Task: estimate the DFT (LDA) result for CaScSiH (P-6m2) (remark: without LO-TO splitting).
Answer: ω_max(Γ) 1197 cm-1

Task: estimate the revPBE+D3(BJ) result for RbO3F (R3m) (remark: without LO-TO splitting).
Answer: ω_max(Γ) 938 cm-1

As measured, ZnAl2O4 (Fd-3m) has a highest zone-centre phonon of 758 cm⁻¹ (single crystal, Raman).
Task: estimate the DFT-PBEsol result for zinc aluminate spinel (Fd-3m) (remark: without LO-TO splitting).
Answer: ω_max(Γ) 754 cm-1

Measurements on BaSe (Fm-3m) at ambient pressure find a highest zone-centre phonon of 100 cm⁻¹ (infrared reflection TO mode).
Task: estimate the DFT-PBEsol result for rock-salt barium selenide (at 1.5 GPa) (remark: without LO-TO splitting).
Answer: ω_max(Γ) 115 cm-1